monoclinic In2AlP3 (space group Cc)
functional: r2SCAN+D3(BJ)
theoretical energy gap: 1.89 eV

hexagonal TaWN2 (space group P-6m2)
functional: r2SCAN meta-GGA
a-axis lattice constant: 2.903 angstrom
unit cell dimension c: 5.770 angstrom
density ρ: 15.49 g/cm3
nearest-neighbor distance averaged over all atoms: 2.205 angstrom
minimum distance between any two atoms: 2.200 angstrom

rhombohedral Sb2Se2Te (space group R3m), two-dimensional structure, 2-layer slab
functional: DFT (PBE)
remark: doubtful
electron affinity (EA): 5.11 eV

rhombohedral GaAlSbAs (space group R3m), neutral Al on the Ga site, relative to the pure elements, supercell of 28 atoms
functional: r2SCAN meta-GGA
defect formation enthalpy ΔHf: -0.09 eV

Mg2CdHgI8 (space group Pm)
functional: PET-MAD-S 1.6+D3(BJ) (machine-learned potential)
atomic volume: 40.1 Å³ per atom

ZrSSe, two-dimensional structure
functional: r2SCAN meta-GGA
E_vac − E_VBM: 6.24 eV

hexagonal WMoO2S2 (space group P-6m2), Sb on the Mo site, biaxially strained by -1% in the ordered crystal's own (0001) plane, 1 out of 4
functional: DFT (PBEsol)
electronic density of states near the Fermi level (within about 0.4 eV): 0.289 states/eV per atom

monoclinic NbWSe4 (space group C2/m), two-dimensional structure, 1-layer
functional: DFT (PBE)
theoretical energy gap: 0.00 eV

Sb2Te3 (space group Pnma), sheet, 2 layers
functional: PBEsol+D3
remark: doubtful
harmonic average of the effective mass of holes over crystal directions: 0.660 m0

monoclinic In4AlGaAs6 (space group Cm)
functional: DFT-LDA
atomic volume: 25.8 Å³ per atom

orthorhombic WMoO6 (space group Imma)
functional: r2SCAN meta-GGA
remark: doubtful: it includes the strain energy of another functional's geometry
ΔHf: -2.16 eV per atom

trigonal CdHgSSe (space group P3m1)
functional: PET-OMat-S (machine-learned potential)
atomic volume: 28.4 Å³ per atom

tetragonal ferrous selenide (FeSe) (space group P4/nmm), two-dimensional structure, 1-layer
functional: DFT-LDA
remark: doubtful
electron work function: 4.60 eV
experiment: FeSe (P4/nmm): work function = 5.05 eV (on the (001) face, by laser photoemission, on a cleaved crystal)

orthorhombic TiW5 (010) (space group Cmmm), 20.2 Å thick layer
functional: PET-MAD-S 1.6 (machine-learned potential)
specific surface energy: 3.49 J/m2

orthorhombic PbCdSe2 (100) (space group Pmn2_1), 4.0 Å thick layer
functional: DFT (PBEsol)
theoretical energy gap: 1.02 eV

K2TaNbO6 (space group Pm)
functional: HSEsol
theoretical largest Eg near the Fermi energy: 3.123 eV
theoretical HOMO-LUMO gap: 3.123 eV
experiment: KTa0.5Nb0.5O3 (alloy): band gap = 3.6 eV

monoclinic In4AlAs2Sb3 (space group Cm)
functional: PET-MAD-S 1.6 (machine-learned potential)
atomic volume: 31.0 Å³ per atom

hexagonal ReSTe (space group P6_3mc)
functional: PBE+D3(BJ)
electronic density of states near the Fermi level (within about 0.2 eV): 0.775 states/eV per atom

YPtGe (space group F-43m)
functional: MACE-MPA-0 (machine-learned potential)
atomic volume: 22.2 Å³ per atom

TaTiSi4 (space group F222), (110) surface, 8.3 Å film
functional: DFT (PBE)
remark: doubtful: it includes the strain energy of another functional's geometry
specific surface energy: 2.47 J/m2

hexagonal TaMoS2Se2 (space group P-6m2), neutral Ta monovacancy, relative to the pure elements, supercell of 24 atoms
functional: PBE+D3(BJ)
defect formation enthalpy ΔHf: 5.68 eV

rhombohedral PbCdTe2 (11-20) (space group R-3m), 4.5 Å thick layer
functional: DFT (PBEsol)
theoretical smallest valence-to-conduction band gap at the same k-point: 1.391 eV

hexagonal molybdenum mononitride (MoN) (space group P6_3/mmc), Sb on the Mo site (site 2 of 2), substitution level 1/16
functional: WC
remark: doubtful: it includes the strain energy of another functional's geometry
energy of substitution: 4.88 eV

GeSiO4 (space group C2), Al substituting for Si, 1 in 6
functional: PBE+D3
total magnetic moment per cell: 0.999 Bohr magnetons
largest local spin magnetic moment μ_spin: 0.183 Bohr magnetons